Formula & Symmetry & System & Method & Remark & Result & expt. \\
\hline
orthorhombic Hf-Zr-Ta-Mn compound HfZr2Ta3Mn6 & #65 & - & SevenNet-l3i5 (machine-learned potential) & - & formation energy -0.13 eV/atom & - \\
rhombohedral Ca4N2HI & #166 & - & GGA-PBEsol & - & static dielectric constant 16.2 & - \\
Pb3CdSnS5 & R3m & - & r²SCAN+rVV10 & - & hole mass (harmonic mean over directions) 0.258 m_e & - \\
tetragonal Ti-Au compound Ti3Au & #123 & ε_biax = -1% in the (001) plane & LDA+SOC & - & density of states within about 0.2 eV of the Fermi level 1.050 states/eV per atom; mean Fermi velocity 1.915 10⁵ m/s & - \\
trigonal Pd-Au-Ag-In compound PdAu2AgIn & #156 & - & GGA-PBEsol & - & lowest optical phonon at the zone centre (negative if imaginary) 67.64 cm⁻¹ & - \\
tetragonal Sr-Zn-Ga compound SrZn3Ga & #107 & - & HSE06 hybrid DFT & - & volume 20.8 Å³/atom & - \\
rhombohedral Cd4ZnSeTe4 & #160 & - & PET-OMat-S (machine-learned potential) & - & shear modulus (Hill average) 14.42 GPa; Young's modulus (Hill average) 38.29 GPa; elastic constant C11 59.59 GPa; elastic constant C12 26.86 GPa; elastic constant C13 23.63 GPa; elastic constant C33 65.44 GPa & - \\
tetragonal ordered Ga0.8Al0.2N & #119 & under 4 GPa pressure & r2SCAN meta-GGA & - & volume 11.0 Å³/atom & - \\
TaNi & P4/mmm & - & GGA-PBEsol & without LO-TO splitting & highest zone-center phonon frequency 225 cm-1 & - \\
tetragonal Sc2AlN3 (scandium aluminum nitride) & #139 & +1.5% [001] uniaxial strain & HSE06 hybrid DFT & - & lattice constant a 3.099 Å; lattice constant c 13.18 Å; density 4.169 g/cm³; mean distance to the nearest neighbour 2.112 Å; shortest distance from Al to its first shell of neighbours 2.094 Å; longest distance from Al to its first shell of neighbours 2.191 Å & - \\
trigonal Zr3PtSe8 (zirconium platinum selenide) & #164 & under 6 GPa pressure & HSE06+D3(BJ) & - & calculated band gap 0.00 eV & - \\
Ra2YAsO6 & Fm-3m & - & GGA-PBEsol & - & elastic Debye temperature 439.9 K & - \\
tetragonal Li2RaGeSe4 & #121 & ε_biax = +1.6% in the (001) plane & r2SCAN meta-GGA & - & lowest optical phonon at the zone centre (negative if imaginary) 56.30 cm⁻¹ & - \\
rhombohedral MnPbO3 (manganese lead oxide) & #148 & - & r2SCAN meta-GGA & - & volume 15.8 Å³/atom & - \\
monoclinic Cs2Rb2AuI2Cl & #10 & - & GGA-PBEsol & - & calculated band gap 3.30 eV & - \\
orthorhombic Cs2AuAs (cesium gold arsenide) & #63 & - & RS-DDH & - & calculated smallest direct gap 1.824 eV & - \\
Rb2ZnSe2 & Ibam & - & MACE-MPA-0+D3(BJ) (machine-learned potential) & - & shear modulus (Hill average) 7.09 GPa; Young's modulus (Hill average) 19.28 GPa; highest zone-centre vibration of the computed cell 212.1 cm⁻¹; Poisson's ratio (Hill average) 0.359; longitudinal speed of sound in a polycrystal 2.779 km/s; transverse speed of sound in a polycrystal 1.302 km/s & - \\
rhombohedral ordered Cd0.75Zn0.25Se & #160 & - & PBE0+SOC & - & calculated band gap 2.04 eV & - \\
monoclinic Ba4Zn2Bi3P (barium zinc bismuth phosphide) & #8 & - & rSCAN & - & calculated band gap 0.54 eV & - \\
CaAuSi & P-6m2 & - & RPA@r²SCAN & - & formation energy -0.58 eV/atom & - \\
cubic manganese disulphide (MnS2) & #205 & - & r2SCAN meta-GGA & without LO-TO splitting & highest zone-center phonon frequency 376 cm-1 & MnS2 (pyrite, Pa-3): highest zone-centre phonon 480 cm⁻¹ (powder, Raman scattering in diamond anvil cell) \\
tetragonal LaLuCu2O2Se2 & #99 & - & MACE-MPA-0+D3(BJ) (machine-learned potential) & - & volume 16.4 Å³/atom & - \\
tetragonal Fr2MnI4Cl2 & #139 & - & WC & - & net magnetic moment 0.35 μB/atom & - \\
tetragonal CuHg2ScSe4 (copper mercury scandium selenide) & #82 & lattice parameters set to CuHg2AlSe4 values & r2SCAN meta-GGA & - & mean distance to the nearest neighbour 2.454 Å; mean distance from the Sc site to its 4 nearest neighbours 2.544 Å & - \\